BaAg(102) surface in Pnma, orthorhombic | r²SCAN | γ_surf: 0.43 J/m2
CuGaOS in P21/c, neutral Cu vacancy, Cu-rich | r²SCAN | E_form: -0.01 eV
Mg5Rh14B10 in Fmmm, (110) surface | r²SCAN | γ_surf: 1.80 J/m2
ZnTe in P6_422, hexagonal, Bi substitutional on Te | the study of a defect (r2SCAN+rVV10, against HSE06's band edges) | defect formation energy (DFE) with E_F at the center of the band gap, under defect-favoring growth conditions: 0.70 eV
MnGaAl2(111) surface in I4/mmm, tetragonal | r²SCAN | γ_surf: 1.03 J/m2
Hf3ZrN2(101) surface in Pm, monoclinic | r²SCAN | γ_surf: 2.33 J/m2
In2AlP3 in I-4m2, tetragonal | r2SCAN+rVV10 | ρ: 4.09 g/cm3 | formation energy ΔE_cp relative to the most competing phases: 15 meV per atom | cohesive energy of the solid: 3.75 eV per atom
Mo16Ni31Ir in Fmm2, orthorhombic | r²SCAN | magnetic moment per atom: 0.00 Bohr magnetons per atom
TiNb5C6 in C2/m, monoclinic | r²SCAN | V/N: 11.1 Å^3/atom
Cs2SnO12H6 in P-3, trigonal | r2SCAN+rVV10 | V/N: 11.7 Å^3/atom; vs measured: volume 12.02 Å³/atom (150 K, diffraction)
La5Pb2Sn2(100) surface in Cmce, orthorhombic | r2SCAN+rVV10 | γ_surf: 0.94 J/m2
TaCo3Ga2 in P-3m1, trigonal | r²SCAN | modulus of rigidity: 96 GPa | Young modulus: 248 GPa